{"formula": "Al₂SSeTe", "sg": "Cm", "case": "on the lattice of Ga2SSeTe", "xc": "DFT (PBEsol)", "compression modulus [GPa]": 29}
{"formula": "Hf3NbCN2", "sg": "Imm2", "case": "+1% uniaxial strain along [001], other dimensions held", "xc": "DFT (r2SCAN)", "electronic density of states near the Fermi level (within about 0.2 eV) [states/eV per atom]": 0.395, "strain energy [meV per atom]": 1.664, "stress along the uniaxial loading direction (positive for tension) [GPa]": 4.284}
{"formula": "Zr6CrSb2", "sg": "P-62m", "xc": "r²SCAN+rVV10", "ΔEf [eV per atom]": -0.48}
{"formula": "SiO2", "sg": "Cc", "case": "+1.5% biaxial strain in the (001) plane, other dimensions held", "xc": "hybrid DFT (HSE06)", "mean nearest-neighbour distance [angstrom]": 1.606, "minimum first-shell coordination distance d_min of O [angstrom]": 1.602, "longest O bond length in the first coordination shell [angstrom]": 1.610}
{"formula": "AlB₂N₂P", "sg": "P3m1", "xc": "DFT (r2SCAN)", "volume [Å³ per atom]": 9.5}
{"formula": "cerium nickel silicide CeNiSi", "sg": "P6₃/mmc", "case": "on the lattice of CeNiGe", "xc": "DFT (PBEsol)", "largest atomic spin magnetic moment [μ_B]": 0.000}
{"formula": "GaAl₃BP₅", "sg": "R3m", "case": "+1% biaxial strain in the (10-10) plane, other dimensions held", "xc": "DFT (r2SCAN)", "hole conductivity effective mass (directional harmonic mean) [mₑ]": 0.318, "strain energy [meV per atom]": 2.719, "average in-plane stress (tensile positive) [GPa]": 2.328}
{"formula": "MnFeIn", "sg": "Pnma", "xc": "DFT (r2SCAN)", "frequency of the lowest Γ-point optical mode (negative values denote imaginary frequencies) [cm-1]": 58.89}
{"formula": "HfNb₃Si₂C₆", "sg": "P3m1", "xc": "hybrid DFT (HSE06)", "electronic density of states near the Fermi level (within about 0.4 eV) [states/eV per atom]": 0.286}
{"formula": "In₄GeBi₂Te", "sg": "I4̄2m", "xc": "DFT (r2SCAN)", "D_calc [g/cm^3]": 6.279, "mean nearest-neighbour distance [angstrom]": 2.748, "unit-cell parameter a [angstrom]": 6.571, "cell parameter along the c axis [angstrom]": 13.20, "avg. NN distance at the Bi site (4 neighbors) [angstrom]": 2.900}
{"formula": "VAl4", "sg": "I4/m", "xc": "DFT-LDA", "electronic density of states near the Fermi level (within about 0.2 eV) [states/eV per atom]": 0.618}
{"formula": "hexagonal close-packed Ti", "xc": "hybrid DFT (HSE06)", "calculated E_gap [eV]": 0.00, "measured": "band gap = 0 eV (a metal, no gap)"}
{"formula": "Mg-Rh-Ni-Ag compound Mg₄RhNi₂Ag", "sg": "R3̄m", "xc": "DFT (r2SCAN)", "unit-cell parameter a [angstrom]": 4.386, "cell parameter along the c axis [angstrom]": 21.54, "D_calc [g/cm^3]": 5.907, "mean nearest-neighbour distance [angstrom]": 2.630}
{"formula": "NpAsTe", "sg": "P4/nmm", "xc": "DFT (r2SCAN)", "electronic density of states near the Fermi level (within about 0.2 eV) [states/eV per atom]": 1.358, "spin polarisation near the Fermi level [%]": 88.46, "largest atomic spin magnetic moment [μ_B]": 3.600}
{"formula": "Mg-W-Au compound Mg₃WAu₁₂", "sg": "P4/mmm", "xc": "DFT-LDA", "electronic density of states near the Fermi level (within about 0.4 eV) [states/eV per atom]": 0.576}
{"formula": "Fe-Pd-Co compound Fe₄Pd₄Co₅", "sg": "I4/m", "xc": "DFT (PBEsol)", "volume [Å³ per atom]": 12.2}
{"formula": "Ba-Sr-Hg compound BaSr₂Hg₄", "sg": "Immm", "xc": "r²SCAN+SOC", "calculated E_gap [eV]": 0.00}
{"formula": "Pb2ZrO6", "sg": "P-3m1", "xc": "hybrid DFT (HSE06)", "calculated E_gap [eV]": 0.91}
{"formula": "C₈H₄Cr₂Te₈P₂", "sg": "Cmce", "xc": "hybrid DFT (HSE06)", "calculated E_gap [eV]": 1.03}
{"formula": "K2ScTlBr6", "sg": "R3", "xc": "PET-MAD-S 1.6+D3(BJ) (machine-learned potential)", "remark": "without LO-TO splitting", "highest phonon wavenumber at q = 0 (without LO–TO splitting) [cm-1]": 266}
{"formula": "GeSSe", "sg": "Ima2", "xc": "rVV10", "frequency of the lowest Γ-point optical mode (negative values denote imaginary frequencies) [cm-1]": 65.97}
{"formula": "SnZnSSe", "sg": "P2/m", "xc": "MS-B86bl", "volume [Å³ per atom]": 21.8}
{"formula": "molybdenum zirconium vanadium selenide Mo₂ZrVSe₈", "sg": "Pmm2", "xc": "HSE12s", "net magnetization [Bohr magnetons per atom]": 0.11}
{"formula": "Rh-Ni-Cu compound RhNi₃Cu₄", "sg": "I4/mmm", "xc": "DFT (PBEsol)", "frequency of the lowest Γ-point optical mode (negative values denote imaginary frequencies) [cm-1]": 126.8}
{"formula": "Mn-Co-Zn-In compound Mn₄Co₈ZnIn₃", "sg": "Pm3̄m", "case": "+1% biaxial strain in the (110) plane, other dimensions held", "xc": "hybrid DFT (HSE06)", "calculated E_gap [eV]": 0.00}
{"formula": "MgNbRh2", "sg": "Fm-3m", "case": "on the lattice of MgNbFe2", "xc": "DFT (r2SCAN)", "remark": "doubtful", "electronic density of states near the Fermi level (within about 0.2 eV) [states/eV per atom]": 0.763, "elastic tensor component C11 [GPa]": 183.6, "elastic tensor component C44 [GPa]": 81.15}
{"formula": "ordered Hf₁.₅Zr₃Ti₁.₅FeSe₂", "sg": "P31m", "case": "at 1.5 GPa", "xc": "HSE12+SOC", "calculated E_gap [eV]": 0.00}
{"formula": "anatase TiO2", "sg": "I41/amd", "case": "-1% uniaxial strain along [100]", "xc": "MS0", "threshold energy for strong absorption (10 per micrometer) [eV]": 3.501, "reflectance at 589 nm [%]": 19.42, "n(589 nm)": 2.576, "extinction coefficient at 589 nm": 0.000, "n(193 nm)": 1.935, "extinction coefficient at 193 nm": 1.078, "measured": "unstrained TiO2 (anatase, I41/amd): refractive index = 2.45"}
{"formula": "PtMn", "sg": "P4/mmm", "xc": "HISS", "net magnetization [Bohr magnetons per atom]": 0.00}
{"formula": "gadolinium cobalt germanide GdCoGe₃", "sg": "I4mm", "xc": "DFT (r2SCAN)", "electronic density of states near the Fermi level (within about 0.2 eV) [states/eV per atom]": 0.321, "spin polarisation near the Fermi level [%]": -2.25, "VRH shear modulus G [GPa]": 55.35, "Hill Young's modulus EH [GPa]": 141.7, "elastic tensor component C11 [GPa]": 190.3, "elastic tensor component C12 [GPa]": 65.94}
{"formula": "Sr-Ca-Ni compound SrCa₂Ni₉", "sg": "R3̄m", "xc": "WC", "spin polarisation near the Fermi level [%]": -28.70, "largest atomic spin magnetic moment [μ_B]": 0.333}
{"formula": "Fe-Pd compound Fe₂Pd₅", "sg": "C2/c", "case": "-2.4% uniaxial strain along [010]", "xc": "EAM (force field)", "strain energy [meV per atom]": 4.123, "stress along the uniaxial loading direction (positive for tension) [GPa]": -3.894}